PBEsol gives the (100) facet of Ruddlesden-Popper Ba2ZrO4 (film 4.2 angstroms in thickness) an electron affinity χ of 1.05 eV.
HSE06 gives the (100) facet of RaAgSF (P4/nmm) (film 4.3 angstroms in thickness) an electron affinity χ of 2.51 eV.
TM gives the (110) facet of Pb2SeO4F2 (C2/c) (film 8.7 angstroms in thickness) an electron affinity χ of 2.24 eV.
LDA gives the (100) facet of In3P2As (Pmn2_1) (film 4.2 angstroms in thickness) an electron affinity χ of 3.70 eV.
r2SCAN predicts that the (001) surface of CaAg4P2 (P42/mnm) (4.1 Å film) has an electron affinity χ of 3.84 eV.
PBEsol predicts that the (100) surface of Ruddlesden-Popper Sr2TiO4 (I4/mmm) (7.7 Å film) has an electron affinity χ of 1.66 eV.
HSE06 gives the (010) facet of Li2ZnGeO4 (lithium zinc germanate) (Pmn2_1) (film 11.0 angstroms in thickness) an electron affinity χ of 2.20 eV.
HSE06 gives the (001) surface of BaSiF6 (Fm-3m) (12.8 Å film) an electron affinity χ of 1.43 eV.
WC gives the (001) facet of Ba2SnTe3 (barium tin telluride) (C2/c) (film 18.1 angstroms in thickness) an electron affinity χ of 2.13 eV.
HISS gives the (10-10) facet of Cs2SnHgBr6 (cesium tin mercury bromide) (R-3) (film 9.2 angstroms in thickness) (remark: doubtful: the cells may differ in a second way, such as a distortion that only some of them made, so their differences needn't come from the stated change) an electron affinity χ of 3.34 eV.
r²SCAN+D3(BJ) predicts that the (100) facet of AgCuIn2Se4 (silver copper indium selenide) (I-42m) (film 11.8 angstroms in thickness) has an electron affinity χ of 5.21 eV.
HSE06 predicts that the (010) facet of In2F3 (indium fluoride) (C2/m) (film 8.6 angstroms in thickness) has an electron affinity χ of 3.30 eV.
MGGAC predicts that the (100) facet of TlSe-type KInS2 (film 15.4 angstroms in thickness) has an electron affinity χ of 3.23 eV.
HISS gives the (100) facet of famatinite-type InGa3N4 (film 4.6 angstroms in thickness) an electron affinity χ of 4.04 eV.
r²SCAN+D3(BJ) gives a 2D sheet of β-copper(I) iodide (P-3m1) (1 layer thick) an electron affinity χ of 2.30 eV. As measured, CuI (F-43m) has an electron affinity of 3 eV.
HSE06@PBE gives a 2D sheet of tungstenite (tungsten disulfide) (P6_3/mmc) (4-layer slab) an electron affinity χ of 3.67 eV. As measured, WS2 (R3m) has an electron affinity of 3.62 eV (film, 1 layer, inverse photoemission with UPS).
r2SCAN gives the (110) facet of HfS (hafnium monosulfide) (I4_1md) (film 8.3 angstroms in thickness) an electron affinity χ of 2.76 eV.
LDA gives the (11-20) facet of InAlPSb (R3m) (film 4.2 angstroms in thickness) an electron affinity χ of 3.89 eV.
HSE06 predicts that a neutral F vacancy in a sheet of YFBr2 (36-atom cell) has an electron affinity χ of 3.25 eV.
MGGAC predicts that the (110) facet of SrTcO3 (strontium technetium oxide) (C2/m) (film 10.4 angstroms in thickness) has an electron affinity χ of 3.08 eV.
PBEsol predicts that the (010) facet of NbVO5 (niobium vanadium oxide) (P2_1/m) (film 5.5 angstroms in thickness) has an electron affinity χ of 4.97 eV.
HSE06 gives the (010) facet of Sr2Bi2O2Te3 (C2/m) (film 4.2 angstroms in thickness) an electron affinity χ of 3.00 eV.
sX-LDA predicts that a 2D sheet of Sc2Se3 (scandium(III) selenide) (R-3m) (3-layer slab) has an electron affinity χ of 5.09 eV.
LDA predicts that the (110) facet of Ba4AsSe2 (Cmcm) (film 8.7 angstroms in thickness) has an electron affinity χ of 0.79 eV.